{"compound": "In₄GaP₄As(010) surface", "space_group": "Cm", "system": "8.2 Å thick film", "method": "PBE+D3(BJ)", "ionization energy [eV]": 5.1}
{"compound": "HgTe", "space_group": "F-43m", "method": "GGA-PBE", "volume [Å³/atom]": 37, "observed": "volume 33.50 Å³/atom (diffraction)"}
{"compound": "FePt (iron platinum)", "system": "(110) slab, about 8 Å thick, with manganese in place of the outermost iron", "method": "GGA-PBEsol", "work function [eV]": 4.8}
{"compound": "Ge3Si", "space_group": "P3m1", "system": "neutral Ge-on-Si antisite (site 2 of 2), 32-atom cell, Si-rich", "method": "GGA-PBEsol", "defect formation energy [eV]": -0.1}
{"compound": "Hf₄N₃(112̄0) surface", "space_group": "R3m", "system": "8.0 Å thick film", "method": "r²SCAN", "remark": "doubtful: it includes the strain energy of another functional's geometry", "surface energy [J/m2]": 2.5}
{"compound": "SnGeSeTe", "space_group": "R3m", "system": "Br dopant on a Te site, on 1 of 7 sublattice sites", "method": "MACE-MPA-0 (machine-learned potential)", "substitution energy [eV]": -0.4}
{"compound": "Ga₃P₃H₂", "space_group": "R3m", "system": "freestanding sheet, 2-layer", "method": "PBE+D3(BJ)", "cleavage energy [J/m2]": 0.4}
{"compound": "Sn₄P₃ (tetratin triphosphide)", "space_group": "R3̄m", "system": "(101̄1)-oriented surface, 10.4 Å thick film", "method": "GGA-PBE", "calculated band gap [eV]": 0.0}
{"compound": "ZnF₂ (zinc fluoride)", "system": "(001) slab, about 8 Å thick, with magnesium in place of the outermost zinc", "method": "HSE06@PBE", "electron affinity [eV]": 2.5}
{"compound": "GaAl₂N₂As(100) surface", "space_group": "P2₁", "system": "15.5 Å thick film", "method": "GGA-PBE", "ionization energy [eV]": 5.4}
{"compound": "delafossite silver indium oxide", "space_group": "R3̄m", "system": "Sn dopant on an In site, on 1 of 7 sublattice sites", "method": "GGA-PBEsol", "lattice constant a [Å]": 3.282, "lattice constant c [Å]": 18.97, "mean distance from the doped site to its 6 nearest neighbours [Å]": 2.105, "change in volume per atom [%]": 0.784}
{"compound": "Ga₂AlP₂As(112̄0) surface", "space_group": "P3m1", "system": "3.9 Å thick film", "method": "GGA-PBEsol", "surface energy [J/m2]": 0.7}
{"compound": "MgCdZn₂O₄", "space_group": "Cm", "method": "GGA-PBE", "hole mass (harmonic mean over directions) [m_e]": 0.587, "shear modulus (Hill average) [GPa]": 32.94, "Young's modulus (Hill average) [GPa]": 90.06}
{"compound": "HfCoNiSi₂(100) surface", "space_group": "I4̄m2", "system": "3.7 Å thick film", "method": "AM05", "remark": "doubtful: it includes the strain energy of another functional's geometry", "surface energy [J/m2]": 2.5}
{"compound": "RbYCdAs₂(010) surface", "space_group": "Cmc2₁", "system": "22.5 Å thick film", "method": "GGA-PBE", "calculated band gap [eV]": 0.4}
{"compound": "HfTiGe₂Si₂(110) surface", "space_group": "F222", "system": "8.6 Å thick film", "method": "GGA-PBEsol", "density of states within about 0.2 eV of the Fermi level [states/eV per atom]": 0.623}